Simulation summary

SnPt₂Se₆ (P3̄m1, trigonal), +3% biaxial strain in (0001), no Poisson relaxation
functional: rev-vdW-DF2
electronic DOS in a window of about ±0.2 eV centered on the Fermi energy: 0.185 states/eV per atom
E_strain: 21.76 meV per atom
mean in-plane stress σ∥ (positive = tensile): 5.016 GPa

Pd₃Cu₃Sn₂ (R3̄m, rhombohedral), at a pressure of 16 GPa
functional: GGA-PBE
electronic DOS in a window of about ±0.2 eV centered on the Fermi energy: 0.283 states/eV per atom

InGaCuO4 (R3m), +1.5% uniaxial strain along [11-20], other dimensions held
functional: GGA-PBEsol
electronic DOS in a window of about ±0.2 eV centered on the Fermi energy: 0.307 states/eV per atom
spin polarization near the Fermi level: -86.05 %
maximum site-projected spin moment: 0.592 μB

bcc cobalt
functional: GGA-PBE
electronic DOS in a window of about ±0.2 eV centered on the Fermi energy: 1.490 states/eV per atom
mean carrier speed at the Fermi energy: 3.249 10⁵ m/s
spin polarization near the Fermi level: -80.08 %
maximum site-projected spin moment: 1.829 μB
lab value: Co (Im-3m): ordered moment = 1.7 μB (film, for Co)

Heusler MnPd₂Sb, under uniaxial strain of +1.6% in the [001] direction, other dimensions fixed
functional: GGA-PBEsol
electronic DOS in a window of about ±0.2 eV centered on the Fermi energy: 0.424 states/eV per atom
mean carrier speed at the Fermi energy: 5.443 10⁵ m/s
spin polarization near the Fermi level: -16.34 %
maximum site-projected spin moment: 3.959 μB
E_strain: 1.614 meV per atom
uniaxial stress (tension positive): 2.028 GPa
lab value: unstrained MnPd2Sb (Fm-3m): ordered moment = 4.4 μB (for Mn, magnetic and neutron diffraction study)

CoNi₃ (R3̄m, rhombohedral), -1% [0001] uniaxial strain
functional: GGA-PBEsol
electronic DOS in a window of about ±0.2 eV centered on the Fermi energy: 1.218 states/eV per atom
mean carrier speed at the Fermi energy: 2.970 10⁵ m/s
spin polarization near the Fermi level: -73.78 %
maximum site-projected spin moment: 1.731 μB
E_strain: 1.532 meV per atom
uniaxial stress (tension positive): -4.099 GPa
lab value: unstrained CoNi3 (Fm-3m): ordered moment = 1.9 μB (for Co, neutron diffraction)

SrCaNb₂O₆ (P4/mmm, tetragonal)
functional: PBE+U
electronic DOS in a window of about ±0.2 eV centered on the Fermi energy: 0.239 states/eV per atom

Os₂FeSn (Fm3̄m, cubic)
functional: LDA
electronic DOS in a window of about ±0.2 eV centered on the Fermi energy: 1.137 states/eV per atom
mean carrier speed at the Fermi energy: 2.688 10⁵ m/s
spin polarization near the Fermi level: 8.39 %
maximum site-projected spin moment: 2.692 μB

CoAg₂Cu (Pmm2, orthorhombic), (001) biaxial strain, ε = -1.5%
functional: GGA-PBEsol
electronic DOS in a window of about ±0.2 eV centered on the Fermi energy: 0.919 states/eV per atom
spin polarization near the Fermi level: -65.50 %
maximum site-projected spin moment: 1.619 μB
E_strain: 3.995 meV per atom
mean in-plane stress σ∥ (positive = tensile): -3.031 GPa

VTaCSi (R3m, rhombohedral), -1% [0001] uniaxial strain
functional: GGA-PBE
electronic DOS in a window of about ±0.2 eV centered on the Fermi energy: 0.882 states/eV per atom
mean carrier speed at the Fermi energy: 3.548 10⁵ m/s
E_strain: 0.576 meV per atom
uniaxial stress (tension positive): -1.546 GPa

PtSeTe (P3m1), at 1.5 GPa
functional: rVV10
electronic DOS in a window of about ±0.2 eV centered on the Fermi energy: 0.351 states/eV per atom
mean carrier speed at the Fermi energy: 5.007 10⁵ m/s

AuAg (Pm3̄m, cubic)
functional: GGA-PBEsol
electronic DOS in a window of about ±0.2 eV centered on the Fermi energy: 0.293 states/eV per atom

In3Sn2 (Fmmm), +1.6% biaxial strain in the (001) plane
functional: GGA-PBE
electronic DOS in a window of about ±0.2 eV centered on the Fermi energy: 0.508 states/eV per atom

TaWSe₂Te₂ (P3m1, trigonal)
functional: GGA-PBEsol
electronic DOS in a window of about ±0.2 eV centered on the Fermi energy: 0.504 states/eV per atom

Co₃Au₃Sn₂ (R3̄m, rhombohedral)
functional: LDA
electronic DOS in a window of about ±0.2 eV centered on the Fermi energy: 1.004 states/eV per atom
spin polarization near the Fermi level: -53.44 %
maximum site-projected spin moment: 1.504 μB

PbSi₃C₂Ge₂ (P3m1, trigonal)
functional: LDA
electronic DOS in a window of about ±0.2 eV centered on the Fermi energy: 0.218 states/eV per atom

L10 FeNi
functional: r²SCAN
electronic DOS in a window of about ±0.2 eV centered on the Fermi energy: 0.603 states/eV per atom
mean carrier speed at the Fermi energy: 5.307 10⁵ m/s
spin polarization near the Fermi level: -56.32 %
Voigt–Reuss–Hill shear modulus: 78.54 GPa
E_Hill: 207.4 GPa
elastic constant C11: 346.2 GPa

PbHfNP, two-dimensional crystal, -3% equibiaxial in-plane strain
functional: GGA-PBE
electronic DOS in a window of about ±0.2 eV centered on the Fermi energy: 0.493 states/eV per atom

Al₂Pb (Fm3̄m, cubic)
functional: PW91
remark: doubtful
electronic DOS in a window of about ±0.2 eV centered on the Fermi energy: 0.256 states/eV per atom

PdCr₂RuP₄ (P3̄m1, trigonal), (0001) biaxial strain, ε = +2.4%
functional: revTPSS
electronic DOS in a window of about ±0.2 eV centered on the Fermi energy: 0.548 states/eV per atom

bismuth diselenide (P6₃/mmc, hexagonal)
functional: GGA-PBE
electronic DOS in a window of about ±0.2 eV centered on the Fermi energy: 0.775 states/eV per atom

Ni₃Pd₃Sn₂ (Pmm2, orthorhombic), keeping the Ni₃Cu₃Sn₂ lattice
functional: optB88-vdW
electronic DOS in a window of about ±0.2 eV centered on the Fermi energy: 0.507 states/eV per atom

Hf2TiMoN4 (P4mm), at 6 GPa
functional: LAK
electronic DOS in a window of about ±0.2 eV centered on the Fermi energy: 0.453 states/eV per atom

Ag₃Co (Imm2, orthorhombic)
functional: WC
electronic DOS in a window of about ±0.2 eV centered on the Fermi energy: 1.041 states/eV per atom
mean carrier speed at the Fermi energy: 2.571 10⁵ m/s
spin polarization near the Fermi level: -71.88 %
maximum site-projected spin moment: 1.735 μB